Calculated properties

Q: What does HSE06 give for the (001) surface of rock-salt SnTe (space group Fm-3m) (12.6 Å film) (remark: doubtful: the k-points may have missed a band edge, or a crossing of bands)?
A: The electron affinity is 3.38 eV.
Experimentally, SnTe (cubic, Fm-3m) has an electron affinity of 4.5 eV (298 K).

Q: What does PBE give for a neutral O interstitial in TaC (space group I4/mmm) (under -2% of biaxial strain in the (001) plane, 32-atom cell)?
A: The density of states within about 0.4 eV of the Fermi level is 0.293 states/eV per atom.

Task: estimate the PBEsol result for Si2CGe (space group Pmn21).
Answer: density of states within about 0.4 eV of the Fermi level 0.142 states/eV per atom

Task: estimate the PET-OMat-S+D3(BJ) (machine-learned potential) result for the P_Se defect (site 1 of 4) in GaIn3Se4 (space group P3m1) (1 in 16).
Answer: substitution energy 1.57 eV

Q: What does EAM (force field) give for a (100)-oriented AlFeMo surface (space group I4mm) (4.2 Å film)?
A: The surface energy is 1.74 J/m2.

Q: What does PBEsol give for Br substituting for S (site 2 of 2) in KS (space group P-62m) (5.56% Br)?
A: The theoretical widest gap near the Fermi level is 1.557 eV and the theoretical gap between filled and empty levels is 0.000 eV.

Task: estimate the PBE result for Ga3SbAs2 (space group P3m1).
Answer: volume 25.8 Å³/atom

Task: estimate the LDA result for Hf2ZrS6 (space group P-3m1).
Answer: theoretical widest gap near the Fermi level 0.598 eV and theoretical gap between filled and empty levels 0.598 eV

Task: estimate the PBEsol result for the (010) surface of Co4HfZrSi4 (space group C2/m) (7.4 Å film).
Answer: density of states within about 0.2 eV of the Fermi level 1.020 states/eV per atom

Task: estimate the PBE result for famatinite (Cu3SbS4).
Answer: density of states within about 0.4 eV of the Fermi level 0.368 states/eV per atom

Task: estimate the LDA result for rhombohedral Bi2Se3 (space group R-3m) (remark: doubtful: it includes the strain energy of another functional's geometry).
Answer: formation energy -0.35 eV/atom
In the lab, it shows a formation enthalpy of -139.6 kJ/mol (powder, 298 K, EMF of concentration cells).

Q: What does HSE06 give for a (100)-oriented AlGaInSb3 surface (space group Imm2) (6.7 Å film)?
A: The theoretical smallest direct gap is 1.018 eV.

Q: What does PBE give for Al2Mo (space group Cmmm)?
A: The lattice constant a is 4.120 Å, the lattice constant b is 12.10 Å, the lattice constant c is 3.679 Å, the density is 5.428 g/cm³, the mean distance to the nearest neighbour is 2.627 Å and the shortest distance between two atoms is 2.557 Å.

Q: What does HSE06@PBE give for a (001)-oriented gamma-lithium aluminium oxide surface (9.4 Å film)?
A: The ionization potential is 7.67 eV.

Task: estimate the WC result for a (100) surface slab of indium monobismuthide (about 12 Å thick, with Sb for the outermost Bi).
Answer: work function 4.06 eV

Q: What does PBE+U give for the Sb_Co defect in cobalt gallate (space group I41/amd) (1 in 4) (remark: doubtful: the moment doesn't fit the electron count, so bands are partly filled on this k-mesh)?
A: The net spin moment of the cell is 2.578 μB and the largest spin moment on one atom is 2.614 μB.

Q: What does r2SCAN+rVV10 give for a (10-10)-oriented nickel monoaluminide surface (space group R-3m) (8.7 Å film)?
A: The work function is 4.51 eV.
As measured, NiAl (CsCl structure (B2), Pm-3m) has a work function of 4.81 eV ((110) face, photoemission low-energy cutoff).

Q: What does PBEsol give for the As_In[0] defect (next to 1 As and 3 P) in Ga3In2PAs4 (space group Cm) (30-atom cell, from the pure elements)?
A: The formation energy is 1.75 eV.

Task: estimate the PBEsol result for a (001)-oriented delta-hafnium(III) nitride surface (6.8 Å film).
Answer: work function 2.35 eV
Experimentally, HfN (Fm-3m) has a work function of 3.7 eV.

Task: estimate the PBEsol result for the Hf_V defect (site 3 of 3) in V3Bi3N8 (space group Pm) (1 in 6) (remark: doubtful: it includes the strain energy of another functional's geometry).
Answer: substitution energy -0.64 eV

Q: What does LDA give for Al3PAs2 (space group P3m1)?
A: The lattice constant a is 3.943 Å and the lattice constant c is 19.32 Å.

Q: What does PBE give for the (11-20) surface of SrPtAs (space group P63/mmc) (10.7 Å film)?
A: The work function is 3.70 eV.

Task: estimate the r2SCAN result for a (11-20)-oriented GaIn2Sb3 surface (space group P3m1) (9.0 Å film) (remark: doubtful: it includes the strain energy of another functional's geometry).
Answer: surface energy 0.44 J/m2

Task: estimate the MACE-MPA-0 (machine-learned potential) result for PdFeSrGe2 (space group I-4m2).
Answer: shear modulus (Hill average) 36.91 GPa, Young's modulus (Hill average) 94.14 GPa, elastic constant C11 127.3 GPa, elastic constant C12 21.80 GPa, elastic constant C13 57.60 GPa and elastic constant C33 100.6 GPa

Q: What does PBE give for HgSiN2 (space group P3m1) (remark: doubtful)?
A: The density of states within about 0.2 eV of the Fermi level is 0.088 states/eV per atom.

Q: What does PBE give for the As_Si defect in Al3Ba3SiGe2 (space group R32) (1 in 4)?
A: The lattice constant a is 7.552 Å, the lattice constant c is 15.52 Å, the mean distance from the doped site to its 3 nearest neighbours is 2.563 Å and the change in volume per atom is -0.035 %.

Q: What does HSE06 give for a neutral Ti vacancy (site 2 of 2) in HfTi3O8 (space group Immm) (36-atom cell) (remark: doubtful: the cell, or its vacuum, may be too small for this result)?
A: The theoretical widest gap near the Fermi level is 1.315 eV and the largest spin moment on one atom is 0.895 μB.

Task: estimate the PBE result for the V_Ni[0] defect in NiPdSi2 (space group Pmn21) (32-atom cell, from the pure elements).
Answer: formation energy 1.90 eV

Task: estimate the PBEsol result for the Zn_i[0] defect in ZnCaO2 (space group P3m1) (36-atom cell, from the pure elements).
Answer: formation energy 0.48 eV

Q: What does r2SCAN+rVV10 give for an ultrathin sheet of antimony orthophosphate (space group P21/m) (2 layers) (remark: doubtful)?
A: The electron effective mass is 3.77 m_e.

Q: What does LDA give for the (010) surface of SnGeS2 (space group Cm) (7.8 Å film)?
A: The electron affinity is 4.02 eV.

Q: What does PBEsol give for a neutral Si vacancy (site 1 of 4) in Pt3PdSi4 (space group Pm) (32-atom cell)?
A: The mean outward shift of the defect site's first shell of neighbours is -0.010 Å and the largest shift of a host atom is 0.159 Å.